## monoclinic In2Ga3AlP6 (No. 8), biaxial ε∥ = -0.8%, (100) plane
PBEsol results
volume: 22 Å³ per atom

## orthorhombic Zn2SeTe (No. 31)
PBE results
volume: 26 Å³ per atom

## trigonal Ca2NH (No. 164), -1% [0001] uniaxial strain
PET-OMat-S+D3(BJ) (machine-learned potential) results
volume: 16 Å³ per atom
measured: unstrained Ca2NH (Fd-3m): volume 16.28 Å³/atom (293 K, diffraction)

## tetragonal In3GaTe4 (No. 97)
LDA results
volume: 29 Å³ per atom

## orthorhombic W2MoSi6 (No. 21)
r2SCAN+rVV10 results
volume: 13 Å³ per atom

## tetragonal Na2CaNI (No. 123), -3% [100] uniaxial strain
PET-OMat-S (machine-learned potential) results
volume: 23 Å³ per atom

## LiBiSe3 (R-3c)
PBEsol results
volume: 24 Å³ per atom

## rocksalt TaC (No. 225)
optB88-vdW results
volume: 11 Å³ per atom
measured: volume 11.04 Å³/atom (diffraction)

## rhombohedral Li3BiS3 (No. 161), at 5 gigapascals
r2SCAN results
volume: 18 Å³ per atom

## trigonal SiSn (No. 156), biaxial ε∥ = +1%, (11-20) plane
PBEsol results
volume: 27 Å³ per atom

## MnFe2Co (P2/m), -2% biaxial strain in the (001) plane
MEAM (force field) results
volume: 11 Å³ per atom

## tetragonal Ca3Hf3Cd2C2 (No. 115), biaxial ε∥ = -1.5%, (001) plane
CHGNet 0.3.0 (machine-learned potential) results
volume: 21 Å³ per atom